First-principles data

Nb₄Ta₂As₃P₃ [Cm, No. 8]
functional: PET-OMAD-S (machine-learned potential)
formation energy: -0.88 eV per atom

cubic potassium cadmium trifluoride
functional: MS-B86bl
volume: 18.1 Å³ per atom
observed: KCdF3 (Pnma): volume 16.13 Å³/atom (diffraction)

Ru₃CoMn₂Ca₃Sb₆ [F222, No. 22]
functional: DFT (PBEsol)
remark: doubtful
density: 7.055 g/cm³
mean distance to the nearest neighbour: 2.683 Å
lattice constant a: 5.980 Å
lattice constant b: 11.60 Å
lattice constant c: 17.95 Å
mean distance from the Sb site to its first shell of neighbours: 2.613 Å

MgTe [P42/mnm], +0.5% uniaxial strain along [100]
functional: DFT (PBEsol)
volume: 34.9 Å³ per atom
observed: unstrained MgTe (P63mc): volume 32.42 Å³/atom (diffraction)

Al₃Pd₂ [P6₃/mmc, No. 194]
functional: hybrid DFT (HSE06)
remark: doubtful: the cell is unstable against strain in DFT
elastic constant C11: 101.9 GPa
elastic constant C12: 133.6 GPa
elastic constant C13: 98.90 GPa
elastic constant C33: 185.4 GPa
elastic constant C44: 68.79 GPa

AlRhRu₂ [P4/mmm, No. 123]
functional: DFT-LDA
elastic Debye temperature: 407.9 K

TiCaBaSe₄ [P2₁/m, No. 11]
functional: SevenNet-0 (machine-learned potential)
remark: without LO-TO splitting
highest zone-center phonon: 354 cm⁻¹

CrMo₂W₂N₅ [P3m1, No. 156], ordered, space group P3m1, 4% unlike pairs
functional: TM
density of states within about 0.4 eV of the Fermi level: 0.661 states/eV per atom